Computed values

Al7P4As2Sb in R3m, No. 160; HSE (remark: doubtful: it includes the strain energy of another functional's geometry); E_form: -0.60 eV/atom
kesterite Ag2ZnSnTe4, +0.75% equibiaxial strain in (001); GGA-PBEsol; mean atomic volume: 31.3 A^3/atom
LiBaSH in P4/nmm; r²SCAN (remark: doubtful); harmonic mean of the directional hole effective masses: 1.048 m_e
GaAl2B2N5 in Imm2, at 2 GPa; HSE; computed electronic band gap: 4.02 eV
Ga2Al2As2PSb in P2, No. 3; HISS; CBM effective mass: 0.19 m_e
Ag2Al2Se3Te in C2, -3% biaxial strain in the (001) plane, other dimensions held; r²SCAN; strain energy Es: 18.02 meV/atom; average of the two in-plane principal stresses (tension taken as positive): -3.855 GPa
CaMoAsO6 in P312; r2SCAN+SOC; net spin moment: 0.11 μ_B/atom
Cu2ZrTe3 in C2/m, No. 12, pressure: 8 GPa; DFT-LDA; electronic DOS in a window of about ±0.4 eV centered on the Fermi energy: 0.166 states/eV per atom
zinc aluminum selenide in I-42m, No. 121; HISS; mean atomic volume: 23.8 A^3/atom; vs lab value: ZnAl2Se4 (I-4): volume = 23.58 Å³/atom (diffraction)
SnHf2SiO8 in C2/m; DFT-LDA; mean atomic volume: 10.9 A^3/atom
NaLiSrBr4 in Cm, at 1 GPa; GGA-PBEsol; lowest Γ-point phonon frequency excluding acoustic modes (imaginary reported as negative): 31.75 cm-1
Bi2S2Se in R-3m, +1.6% uniaxial strain along [1-100], other dimensions held; r2SCAN+D3(BJ); computed electronic band gap: 1.08 eV
In6AlAs6P in R3m, No. 160; GGA-PBEsol (remark: without LO-TO splitting); highest phonon wavenumber at q = 0 (without LO–TO splitting): 417 cm-1
HfAu5 in P-62m, No. 189; HISS; elastic stiffness c33: 236.8 GPa; elastic stiffness c44: 27.68 GPa; Voigt-Reuss-Hill Poisson ratio ν_VRH: 0.370; vL (polycrystal): 3.478 km/s; transverse sound velocity vt of the polycrystalline aggregate: 1.577 km/s; elastic Debye temperature θD: 202.9 K
Ag2Cu3Al2 in C2/m, No. 12; GGA-PBEsol; elastic Debye temperature θD: 304.7 K
Sc2GeS in I-42d; GGA-PBEsol; mean atomic volume: 25.7 A^3/atom
Hf2SnS4Te2 in Cm, No. 8; rVV10; mean atomic volume: 27.9 A^3/atom
TaTiSi4 in Amm2, No. 38; PET-OMat-S (machine-learned potential); E_form: -0.44 eV/atom
CaMgY4O8 in Amm2, No. 38; HSE; computed electronic band gap: 4.75 eV
In4NAs3 in R3m, No. 160, -2.4% equibiaxial strain in (0001); GFN1-xTB (tight binding); strain energy Es: 7.416 meV/atom; average of the two in-plane principal stresses (tension taken as positive): -1.922 GPa
W2Ti3C5 in P-6m2, No. 187; GGA-PBEsol; net spin moment: 0.03 μ_B/atom
In2Ga6Se7S in P3m1, No. 156, +1% equibiaxial strain in (0001); rVV10; lowest Γ-point phonon frequency excluding acoustic modes (imaginary reported as negative): 11.72 cm-1
Pb3SnS4 in Amm2, +1.6% biaxial strain in the (001) plane; DFT-LDA; computed electronic band gap: 0.75 eV
MgCd2S3 in I-4m2, No. 119; r²SCAN; unit-cell edge length a: 4.111 Å; c-axis lattice parameter: 17.36 Å; mass per unit volume: 3.909 g/cc; mean distance to the closest neighbouring atom: 2.498 Å
Ca5Se4Te in I4/m, No. 87; GGA-PBEsol; lowest Γ-point phonon frequency excluding acoustic modes (imaginary reported as negative): 73.84 cm-1; mean clamped-ion dielectric constant: 6.070; zero-frequency electronic refractive index (directional average): 2.464; optical birefringence (extraordinary minus ordinary): -0.001
HfCu4Au in F-43m; BLYP; electronic DOS in a window of about ±0.2 eV centered on the Fermi energy: 0.515 states/eV per atom
Ge2HfO4 in P42/mbc; GGA-PBEsol; low-frequency dielectric constant: 18.2
ZrMoSi2 in P21/m, No. 11, same cell size and shape as ZrTiSi2; HSE; electronic DOS in a window of about ±0.2 eV centered on the Fermi energy: 0.520 states/eV per atom
Li2TlBiI4Br2 in P1, No. 1; GGA-PBEsol; compression modulus: 12 GPa
Nb2Si in I4/mcm, No. 140; r²SCAN; lowest Γ-point phonon frequency excluding acoustic modes (imaginary reported as negative): 141.0 cm-1
MoNi2Si3 in R3m; r²SCAN; mean atomic volume: 13.6 A^3/atom
Sr3Ca3GeO8 in C2/m, No. 12, +3% equibiaxial strain in (001); GGA-PBEsol (remark: without LO-TO splitting); highest phonon wavenumber at q = 0 (without LO–TO splitting): 515 cm-1